First-principles data

formula  space group  system  functional  remark  result  measured
BP  Fmm2  -  rev-vdW-DF2  -  volume per atom 16.4 Å3/atom  BP (F-43m): volume = 11.77 Å³/atom (diffraction)
jacobsite (MnFe2O4)  -  -  PBEsol  -  magnetic moment 0.71 Bohr magnetons per atom  saturation moment per atom = 0.657 μB (spinel)
TiSiC2  P3m1  -  PBE  -  bulk modulus 182 GPa  -
NaLaTa2O7  P4/mmm  -  PBE  doubtful: it includes the strain energy of another functional's geometry  formation energy from the elements -2.93 eV atom⁻¹  -
Ti2Ga  P63/mmc  -1% uniaxial strain along [11-20]  PBEsol  -  volume per atom 15.6 Å3/atom  unstrained Ti2Ga (P63/mmc): volume = 16.15 Å³/atom (diffraction)
Cs6CdZnCl10  I-42m  -  PBEsol  -  volume per atom 34.0 Å3/atom  -
SnSiC2  P3m1  -  revPBE  -  calculated band-gap energy 1.67 eV  -
ordered Mg0.2Zn0.8S  R3m  +3% biaxial strain in the (0001) plane  PBE  -  a-axis length 3.999 Å; c-axis length 46.79 Å; theoretical density 3.429 g/cm³; average nearest-neighbor distance 2.377 Å; min. S–1NN distance 2.359 Å; longest S bond length in the first coordination shell 2.475 Å  -
In2Ga2Se3Te  P3m1  +0.75% shear strain between [1-100] and [0001]  rev-vdW-DF2  -  E_strain 0.047 meV/atom; shear component of the stress tensor 0.066 GPa  -
BaZrIr6Si4  P6/mmm  -  PBE  -  calculated band-gap energy 0.00 eV  -
ZrTiS4  P-4m2  -  HSE06  -  calculated band-gap energy 1.01 eV  -
VNbO4  P21  -  PBEsol  -  volume per atom 10.0 Å3/atom  -